Experiment gives Tl3PS4 (Pnma) a band gap of 2.0 eV (from S K emission and absorption edges, error 0.2 eV, X-ray emission and absorption). thallium tetrathiophosphate [Pnma] was studied in optB86b-vdW, where its calculated lowest direct bandgap equals 1.89 eV.
La10OSe14 [I41/acd] was studied in r2SCAN+rVV10, where its calculated lowest direct bandgap equals 1.90 eV.
Experimentally, Zn3In2S6 (P3m1) has a band gap of 2.8 eV (optical absorption). Zn3In2S6 [P3m1] was studied in HSEsol, where its calculated lowest direct bandgap equals 0.88 eV.
Within r2SCAN0, Zn2MoO4(TeO3) [P21] (on the r2SCAN structure) is found to have a calculated lowest direct bandgap of 5.80 eV.
Measurements on RbBr (Fm-3m) find a band gap of 7.4 eV (rocksalt). Within r2SCANh, rock-salt RbBr [Fm-3m] is found to have a calculated lowest direct bandgap of 5.52 eV.
Experimentally, PbTe (Fm-3m) has a smallest direct gap of 0.32 eV (rocksalt, 300 K). Within DD-RSH-CAM, altaite (lead telluride) (on the r2SCAN+rVV10 structure) is found to have a calculated lowest direct bandgap of 0.93 eV.
BiCdO2Cl [P21/m] was studied in BEEF-vdW, where its calculated lowest direct bandgap equals 3.14 eV.
Experimentally, TlInSe2 (I4/mcm) has a smallest direct gap of 1.36 eV (TlSe type, single crystal, forbidden direct transition, extrapolated to zero pressure, optical absorption). tetragonal thallium indium diselenide [I4/mcm] (on the r2SCAN+rVV10 structure) was studied in QSGW, where its calculated lowest direct bandgap equals 1.90 eV.
In the lab, Ga2Se3 (Cc) shows a band gap of 1.98 eV (β, 300 K, electrical). beta-gallium(III) selenide was studied in vdW-DF2, where its calculated lowest direct bandgap equals 0.53 eV.
Measurements on AgGaO2 (β, Pna21) find a band gap of 2.1 eV. alpha-silver gallium oxide [R-3m] was studied in HSEsol, where its calculated lowest direct bandgap equals 3.59 eV.
RbAuCl4 [C2/c] (on the r2SCAN+rVV10 structure) was studied in G0W0 from r2SCAN, where its calculated lowest direct bandgap equals 4.38 eV.
In experiments on CdSnP2 (I-42d), the band gap is 1.17 eV (chalcopyrite). Within LC-ωPBE, chalcopyrite cadmium tin phosphide (on the r2SCAN+rVV10 structure) is found to have a calculated lowest direct bandgap of 5.67 eV.
antifluorite magnesium plumbide (on the r2SCAN structure) was studied in QSGW with the vertex, where its calculated lowest direct bandgap equals 0.66 eV.
Within HSE06+D3, tetragonal barium carbide [I4/mmm] is found to have a calculated lowest direct bandgap of 3.36 eV.
Within HSE06 with spin-orbit coupling, PbFCl-type lanthanum oxychloride (on the r2SCAN structure) is found to have a calculated lowest direct bandgap of 5.64 eV.
calcium tungstate [I41/a] was studied in BLYP, where its calculated lowest direct bandgap equals 4.05 eV.
Experimentally, BeAl2O4 (Pnma) has a band gap of 9.0 eV (single crystal, 300 K, estimate from VUV reflection and luminescence excitation spectra). BeAl2O4 [Pnma] was studied in r2SCANh, where its calculated lowest direct bandgap equals 8.38 eV.
Cu2SnS3 [Cc] was studied in HSE06, corrected for spin-orbit coupling, where its calculated lowest direct bandgap equals 0.77 eV.
In experiments on In0.5Al0.5P (zincblende random alloy, F-43m), the smallest direct gap is 2.6 eV (film, low-temperature optical absorption). ordered In0.5Al0.5P [I-42d] (on the r2SCAN structure) was studied in G0W0 from HSE06, where its calculated lowest direct bandgap equals 2.69 eV.
Within B3LYP, lead manganese oxide (Pb2MnO4) [P-421c] is found to have a calculated lowest direct bandgap of 3.08 eV.
Within optB88-vdW, cubic cesium silver indium chloride is found to have a calculated lowest direct bandgap of 0.89 eV.
Within PBE0, CsMnBr3 [P63/mmc] is found to have a calculated lowest direct bandgap of 5.48 eV.
Within B3LYP, SrHI3O9 [P21/c] is found to have a calculated lowest direct bandgap of 5.07 eV.
Within LC-ωPBE, LiSrAl3N4 [P-1] (on the r2SCAN structure) is found to have a calculated lowest direct bandgap of 9.67 eV.
When Sr2CaWO6 (P21/c) is measured, the band gap is 3.51 eV (double perovskite, powder, optical gap quoted from earlier work). Within G0W0 from HSE06, Sr2CaWO6 [P21/c] (on the r2SCAN structure) is found to have a calculated lowest direct bandgap of 5.63 eV.
In the lab, Sr2Si5N8 (Pmn21) shows an optical gap of 4.68 eV (at an unstated temperature, by diffuse reflection, on a powder). Within HISS, Sr2Si5N8 [Pmn21] (on the r2SCAN structure) is found to have a calculated lowest direct bandgap of 5.15 eV.
Within B3LYP, sodium triborate [P21/c] is found to have a calculated lowest direct bandgap of 7.22 eV.
Within PBE0, manganese tantalum oxide (Mn3Ta2O8) [I41/a] is found to have a calculated lowest direct bandgap of 4.61 eV.
Experiment gives CsAuBr3 (I4/mmm) an optical gap of 1.6 eV (distorted perovskite, optical reflectivity). Within HSEsol, mixed-valence perovskite CsAuBr3 is found to have a calculated lowest direct bandgap of 1.24 eV.
Measurements on ZnF2 (P42/mnm) find a band gap of 7.0 eV. rutile ZnF2 [P42/mnm] was studied in PBE0, where its calculated lowest direct bandgap equals 6.91 eV.
When Ba3V2O8 (R-3m) is measured, the optical gap is 4.0 eV (rhombohedral, fundamental absorption boundary, optical absorption). barium orthovanadate [R-3m] (on the r2SCAN structure) was studied in r2SCAN0, where its calculated lowest direct bandgap equals 6.63 eV.
Rb5Li6B11O22 [C2] (on the r2SCAN structure) was studied in HSE06 with spin-orbit coupling, where its calculated lowest direct bandgap equals 6.25 eV.